C2H6Br3InSe (Pnma): theory against experiment

Volume. Calculations give 17.62 Å³/atom with r²SCAN+rVV10. In the lab it is 17.96 Å³/atom (120 K, diffraction).